Computed values

Task: estimate the DFT (PBEsol) result for ZnHfPtPd (space group F-43m).
Answer: volume 15.9 Å³ per atom

Q: What does PET-OMAD-S (machine-learned potential) give for ZrIrCu (space group Cmcm, No. 63)?
A: The volume is 16.0 Å³ per atom.

Task: estimate the DFT (PBEsol) result for GeSiC (space group Imm2) (-3% uniaxial strain along [100]).
Answer: volume 14.0 Å³ per atom

Q: What does DFT (PBEsol) give for Pt2RhCu3 (space group P4/mmm, No. 123)?
A: The volume is 13.1 Å³ per atom.

Task: estimate the BLYP result for SrMgPd2 (space group R-3m, No. 166).
Answer: volume 24.7 Å³ per atom

Q: What does SCAN+rVV10 give for TaTiWMo (space group P4mm)?
A: The volume is 16.0 Å³ per atom.

As measured, unstrained NaMnCl3 (R-3) has a volume of 23.36 Å³/atom (diffraction).
Task: estimate the SevenNet-l3i5 (machine-learned potential) result for NaMnCl3 (space group R-3) (+1.5% biaxial strain in the (11-20) plane).
Answer: volume 24.4 Å³ per atom

Task: estimate the r2SCAN+rVV10 result for CaY2SnO6 (space group R3, No. 146).
Answer: volume 13.8 Å³ per atom

Task: estimate the SCAN result for ScAlN2 (space group P-4m2).
Answer: volume 12.3 Å³ per atom

Task: estimate the GFN1-xTB (tight binding) result for B4P3N (space group Imm2) (+2% biaxial strain in the (010) plane).
Answer: volume 14.6 Å³ per atom

When unstrained Sr2VO4 (I4/mmm) is measured, the volume is 13.22 Å³/atom (diffraction).
Task: estimate the r2SCAN meta-GGA result for α-Sr2VO4 (space group I4/mmm, No. 139) ((100) biaxial strain, ε = +1.6%).
Answer: volume 13.3 Å³ per atom

As measured, TaC (Fm-3m) has a volume of 11.04 Å³/atom (diffraction).
Q: What does PET-OMAD-S (machine-learned potential) give for B1 TaC?
A: The volume is 10.9 Å³ per atom.

In experiments on BCl3 (P63/m) at ambient pressure, the volume is 26.21 Å³/atom (diffraction).
Q: What does r2SCAN+D3(BJ)-ATM give for BCl3 (space group P63/m, No. 176) (under 1 GPa pressure)?
A: The volume is 23.2 Å³ per atom.

Q: What does HSE12s give for HfMo5Ga2 (space group P-4m2, No. 115)?
A: The volume is 15.6 Å³ per atom.

Task: estimate the MACE-MPA-0 (machine-learned potential) result for Co2CuAl5 (space group Pm, No. 6).
Answer: volume 13.2 Å³ per atom

As measured, unstrained Ba2LaNbO6 (C2/m) has a volume of 16.10 Å³/atom (diffraction).
Q: What does HSE06 hybrid DFT give for Ba2LaNbO6 (space group I4/m, No. 87) (under uniaxial strain of +0.8% in the [100] direction)?
A: The volume is 16.1 Å³ per atom.

Q: What does HSE06 hybrid DFT give for Ti3Mo5 (space group Fmmm)?
A: The volume is 15.5 Å³ per atom.

In the lab, LaTaO4 (Cmc21) shows a volume of 13.63 Å³/atom (diffraction).
Q: What does r2SCAN meta-GGA give for LaTaO4 (space group I41/amd, No. 141)?
A: The volume is 16.6 Å³ per atom.

Q: What does optB86b-vdW give for YTlSTe (space group R3m, No. 160)?
A: The volume is 29.9 Å³ per atom.

Task: estimate the DFT (PBEsol) result for RbICl2 (space group R-3m, No. 166).
Answer: volume 32.5 Å³ per atom

Q: What does HISS+SOC give for LaRhP (space group I41md, No. 109) (under uniaxial strain of -1.6% in the [110] direction)?
A: The volume is 20.1 Å³ per atom.

Task: estimate the SCAN+rVV10 result for ScAuZnIn (space group F-43m, No. 216).
Answer: volume 18.0 Å³ per atom

Measurements on TiAl2 (Cmmm) find a volume of 16.09 Å³/atom (diffraction).
Task: estimate the HSE06 hybrid DFT result for h-TiAl2.
Answer: volume 15.7 Å³ per atom

Q: What does DFT (PBEsol) give for CaMgHgF6 (space group Imm2)?
A: The volume is 12.5 Å³ per atom.